Simulation summary

WC run on α-tungstia in P4/nmm, No. 129, +1.5% shear strain between [001] and [110] finished: calculated minimum direct energy gap = 0.523 eV; vs lab value: unstrained WO3 (P21/c): smallest direct gap 3.5 eV (direct optical gap, photoelectrochemical)
PBE0 run on orthorhombic ScPb2NbO6 in Amm2, No. 38, +1% biaxial strain in the (001) plane finished: calculated minimum direct energy gap = 4.467 eV; vs lab value: unstrained ScPb2NbO6 (alloy, Pm-3m): band gap 3.2 eV (optical absorption edge)
PBE0 run on cubic cobalt sulfoantimonide in P2_13, No. 198, -1% uniaxial strain along [001] (remark: doubtful: the step to a band edge, which was taken from another method's bands, may not hold here) finished: calculated minimum direct energy gap = 2.243 eV; vs lab value: unstrained CoSbS (Pbca): band gap 0.62 eV (single crystal, 10 K, absorption edge in optical conductivity)
hybrid DFT (HSE06) run on 6H-SiC in P63mc, started as P63mc finished: calculated minimum direct energy gap = 4.147 eV; vs lab value: SiC (cubic, F-43m): smallest direct gap 6.0 eV (300 K)
vdW-DF2 run on Sn4SSe3 in Pm finished: calculated minimum direct energy gap = 1.041 eV; vs lab value: Sn4SSe3 (alloy, Pnma): band gap 0.94 eV (300 K)
hybrid DFT (HSE06) run on tetragonal LaPbAlTiO6 in P4_2/mmc, No. 131 finished: calculated minimum direct energy gap = 3.593 eV
GW (G0W0 from PBE) run on tetragonal ordered Sc0.5Al0.5N in P4/mmm, No. 123, +1.5% biaxial strain in the (100) plane finished: calculated minimum direct energy gap = 1.700 eV
WC run on trigonal ordered Ge0.25Si0.75C in P3m1, No. 156, -1.5% uniaxial strain along [0001] finished: calculated minimum direct energy gap = 3.197 eV
DFT (PBEsol) run on tetragonal Pb2HfTiO6 in P4/mmm, No. 123 finished: calculated minimum direct energy gap = 1.578 eV
DFT (r2SCAN) run on GeBi2Sb2Se7 in P3m1 finished: calculated minimum direct energy gap = 0.295 eV
DFT (PBEsol) run on rutile hafnium(IV) oxide in P4_2/mnm, No. 136 finished: calculated minimum direct energy gap = 3.887 eV; vs lab value: HfO2 (monoclinic, P21/c): smallest direct gap 5.61 eV (powder, 300 K, diffuse reflectance)
GW (G0W0 from PBE) run on monoclinic TaNbO5 in Pm, No. 6, +2% uniaxial strain along [100], other dimensions held finished: calculated minimum direct energy gap = 3.883 eV
PBE+D3 run on ZnSiN2 in P3m1 finished: calculated minimum direct energy gap = 0.645 eV
HSE03 run on trigonal In3GaTe2Se2 in P3m1, No. 156, +1% uniaxial strain along [1-100] finished: calculated minimum direct energy gap = 0.596 eV
GW (G0W0 from PBEsol) run on marcasite FeS2 in Pnnm, +2% biaxial strain in the (001) plane, other dimensions held (remark: doubtful: the step to a band edge, which was taken from another method's bands, may not hold here) finished: calculated minimum direct energy gap = 1.057 eV
vdW-DF-C09 run on tetragonal CaSn2ZnO4 in I4mm, No. 107, -2% biaxial strain in the (001) plane finished: calculated minimum direct energy gap = 1.705 eV
HSE06@PBE run on monoclinic ordered ZnS0.5Se0.5 in Cm, No. 8 finished: calculated minimum direct energy gap = 2.747 eV
DFT (r2SCAN) run on trigonal TiSiC2 in P3m1, No. 156, -1% biaxial strain in the (0001) plane finished: calculated minimum direct energy gap = 1.342 eV
DFT (PBEsol) run on rhombohedral Li2VBiO6 in R3, No. 146, +2% biaxial strain in the (0001) plane, other dimensions held finished: calculated minimum direct energy gap = 1.191 eV
GW (G0W0 from PBE) run on tetragonal K3BaSe2I in P4/mmm, No. 123 finished: calculated minimum direct energy gap = 2.071 eV
HSE06@PBE run on θ-aluminum(III) oxide in C2/m, No. 12, -1.6% biaxial strain in the (001) plane finished: calculated minimum direct energy gap = 6.998 eV; vs lab value: unstrained Al2O3 (R-3c): band gap 8.8 eV
GLLB-SC run on trigonal WMoS3Se in P3m1, No. 156, -4.5% biaxial strain in the (0001) plane finished: calculated minimum direct energy gap = 1.912 eV
HSE06@PBE run on rhombohedral GaAlAsSb in R3m, No. 160, +0.8% biaxial strain in the (0001) plane finished: calculated minimum direct energy gap = 0.800 eV
GW (G0W0 from PBE) run on zinc-blende Si0.5Ge0.5 in F-43m, No. 216, +2% uniaxial strain along [111] finished: calculated minimum direct energy gap = 2.156 eV